compound; space group; case; method; calculated bandgap energy [eV]; experimental value
MgCdSe2; P-4m2; on the lattice of MgCdS2; HSE06; 2.81; -
Mn3Pt intermetallic; P6_3/mmc; -; HSE06; 0.00; Mn3Pt (cubic L1_2, Pm-3m): band gap = 0 eV (metallic, no gap)
YScIn2N4; P2/m; -; r²SCAN; 2.19; -
BFCl2; Cmcm; -; RS-DDH; 9.84; -
Rh2CuSi; P4/mmm; -; AM05; 0.00; -
InGa4Sb3Te3; Pmm2; -; LAK; 0.53; -
CaMg2Sb2 (calcium magnesium antimonide); P-3m1; -; GW (G0W0 from PBE); 1.43; -
Mg3GeC2N6; C2/m; -; r²SCAN; 2.71; -
Cu2SnTe3 (copper tin telluride); Imm2; +3% biaxial strain in the (010) plane; LDA; 0.00; -
epsilon-Ag3Sn; Pmmn; -1.5% uniaxial strain along [010]; rev-vdW-DF2; 0.00; unstrained Ag3Sn (Pmmn): band gap = 0 eV (a metal, no gap)
CaTlSbBr2Cl4; C2; +1.5% uniaxial strain along [001]; PBEsol; 2.81; -
zinc-blende cadmium selenide; -; +1.2% biaxial strain in the (110) plane; AM05; 0.44; unstrained CdSe (zincblende, F-43m): band gap = 1.7 eV (300 K)